Calculated properties

GaPdMg (P$\bar{6}$2m) was studied in DFT (r2SCAN), where its cell volume per atom equals 16.3 A^3/atom.
A chemically disordered alloy of (Al$_{0.875}$Y$_{0.125}$)$_2$O$_3$ (R$\bar{3}$c) was studied in DFT (r2SCAN), where its cell volume per atom equals 9.1 A^3/atom.
TaBa$_2$O$_4$ (I4/mmm) was studied in DFT (r2SCAN), where its cell volume per atom equals 16.0 A^3/atom.
A random alloy of Mo2.5Ta2.5Si3 (I4/mcm) was studied in DFT (r2SCAN), where its cell volume per atom equals 15.0 A^3/atom.
BaP$_2$ (P2$_1$/c) was studied in r2SCAN+rVV10, where its cell volume per atom equals 26.6 A^3/atom.
Within DFT (r2SCAN), Ir$_2$BaO$_6$ (P$\bar{3}$1m) is found to have a cell volume per atom of 15.1 A^3/atom.
A chemically disordered alloy of LaLu$_{0.125}$Sc$_{0.875}$O$_3$ (Pnma) was studied in DFT (r2SCAN), where its cell volume per atom equals 13.5 A^3/atom.
Within DFT (r2SCAN), GaHg$_2$AgS$_4$ (I$\bar{4}$2m) is found to have a cell volume per atom of 23.7 A^3/atom.
Within DFT (r2SCAN), B-V2O5 (C2/c) is found to have a cell volume per atom of 10.2 A^3/atom. In experiments on V2O5 (Pmmn), the volume is 12.65 Å³/atom (diffraction).
A chemically disordered alloy of La$_{0.5}$Sr$_{0.5}$Rh$_2$Ge$_2$ (I4/mmm) was studied in DFT (r2SCAN), where its cell volume per atom equals 18.9 A^3/atom.
Within DFT (r2SCAN), tetragonal GaAgS$_2$ is found to have a cell volume per atom of 21.5 A^3/atom. Experimentally, it has a volume of 21.30 Å³/atom (diffraction).
Within DFT (r2SCAN), Zr$_5$C$_4$N (R$\bar{3}$m) is found to have a cell volume per atom of 12.9 A^3/atom.
Within r2SCAN+rVV10, a random alloy of Bi1.867B0.133Te3 (R-3m) (remark: The cell didn't keep the structure that is given, since its atoms moved up to 1.2 Å from their sites, so its values are those of a distorted form) is found to have a cell volume per atom of 34.8 A^3/atom.
Within r2SCAN+rVV10, a chemically disordered alloy of Pb$_{0.255}$Sr$_{0.745}$S (Fm$\bar{3}$m) is found to have a cell volume per atom of 27.0 A^3/atom.
Within r2SCAN+U, CrBaF$_5$ (P2$_1$2$_1$2$_1$) is found to have a cell volume per atom of 14.0 A^3/atom.
PdTiSe₄ (P2/m) was studied in r2SCAN+rVV10, where its cell volume per atom equals 22.3 A^3/atom.